First-principles data

crystal	symmetry	case	method	calculated lowest direct bandgap [eV]	experimental value
orthorhombic tridymite (SiO2)	C2221	(110) surface, 4.4 Å film	DFT (PBEsol)	5.488	bulk SiO2 (P42/mnm): optical gap = 8.75 eV (single crystal, 290 K, optical absorption threshold)
B1 potassium fluoride(110) surface	-	5.6 Å film	HSE06@PBE	6.375	bulk KF (Fm-3m): band gap = 10.9 eV